Calculated properties

At the r²SCAN level, CsCuO [I4/mmm, tetragonal] shows a mean atomic volume of 24 A^3/atom. In experiments on CsCuO (Ama2), the volume is 25.60 Å³/atom (diffraction).

At the r2SCAN0 level, LiBF4 [Cmcm] shows a computed band gap Eg of 12.6 eV.